First-principles data

Crystal	Space group	Theory	Volume [Å³ per atom]	expt.
α-quartz SiO2	-	CHGNet 0.3.0+D3(BJ) (machine-learned potential)	13	volume 12.57 Å³/atom (diffraction)
AgFeBO3	P-1	PBE+U	12	-
Lu6ZnGeC2	P4/mmm	PET-MAD-S 1.6 (machine-learned potential)	20	-
Na2TiWO6	P4/mmm	WC	12	-